DFT results

| Crystal | Space group | Case | Method | Remark | Theoretical direct band gap [eV] | lab value |
|---|---|---|---|---|---|---|
| orthorhombic disilicon dinitride oxide(010) surface | No. 36 | 8.3 Å film | GGA-PBEsol | - | 3.109 | - |
| monoclinic SnSSe | No. 8 | two-dimensional structure, 2 layers | HSE06@PBE | - | 1.561 | - |
| rhombohedral In2Ga2AlAs5(11-20) surface | No. 160 | 6.3 Å film | HSEsol | - | 1.194 | - |
| chalcopyrite magnesium silicon arsenide | - | - | HSE06@PBE | - | 1.751 | band gap 1.83 eV |
| orthorhombic strontium zinc oxide(001) surface | No. 62 | 5.6 Å film | vdW-DF-C09 | - | 2.571 | SrZnO2 (Pnma): band gap 3.95 eV (nanostructure, optical absorption edge) |
| monoclinic CdZnP2S6 | No. 5 | two-dimensional structure, 1 layer | HSE | - | 3.722 | - |
| orthorhombic Ga2AlAsSb2 | No. 44 | - | GGA-PBE | doubtful: the gap is so narrow that the bands may be crossed or inverted | 0.040 | - |
| CaI2 | Pnnm | (001) surface, 4.5 Å film | r²SCAN | - | 4.707 | - |
| orthorhombic Ge2SSe | No. 26 | - | HSE06@PBE | - | 1.720 | Ge2SSe (alloy, Pnma): smallest direct gap 1.38 eV (polarised absorption and photoreflectance) |
| BaSeS | Cc | (010) surface, 9.9 Å film | PBE0@PBE | - | 2.952 | - |
| tetragonal In2AlAs3 | No. 119 | - | GGA-PBEsol | - | 0.246 | - |
| C | Fd-3m | (111) surface, 4.1 Å film, hydrogen-capped | HSE | - | 3.854 | bulk C (Fd-3m): smallest direct gap 7.3 eV (ultraviolet reflectance with Kramers-Kronig analysis) |
| rhombohedral Mg2Zn3Te5(010) surface | No. 160 | 6.6 Å film | HSE06+D3(BJ)-ATM | - | 2.880 | - |
| orthorhombic ZnBi(001) surface | No. 61 | 8.5 Å film | GGA-PBE | - | 0.388 | - |
| trigonal In2SeS | No. 156 | two-dimensional structure, 1 layer | HSE | - | 2.703 | - |
| monoclinic Ir2SbAsS2(001) surface | No. 4 | 17.7 Å film | GGA-PBE | - | 0.625 | - |
| tetragonal In3Ga2P5(100) surface | No. 119 | 8.2 Å film | PBE+D3 | - | 1.307 | - |
| trigonal Li2ClBr(11-20) surface | No. 156 | 8.0 Å film | HSE | - | 6.532 | - |
| MgCdS2 | P3m1 | (11-20) surface, 8.2 Å film | PBE+D3(BJ) | - | 2.486 | - |
| Al6P2As3Sb | Cm | (010) surface, 6.1 Å film | HSE06@PBE | - | 1.867 | - |
| rhombohedral SnGe(11-20) surface | No. 166 | 8.8 Å film, hydrogen-capped | GGA-PBE | - | 0.276 | - |
| monoclinic InGa2AlS6 | No. 8 | two-dimensional structure, 2 layers | HSE06@PBE | doubtful: the k-points may have missed a band edge, or a crossing of bands | 1.924 | - |
| rock-salt zinc(II) oxide(110) surface | No. 225 | 6.1 Å film | GGA-PBE | doubtful: the gap is so narrow that the bands may be crossed or inverted | 0.056 | bulk ZnO (wurtzite, P63mc): band gap 3.4 eV (300 K) |
| orthorhombic In5As3Sb2(100) surface | No. 44 | 9.0 Å film | GGA-PBE | - | 0.732 | InAs0.6Sb0.4 (random alloy without CuPt ordering, F-43m): band gap 0.12 eV (film, 13 K, photoluminescence) |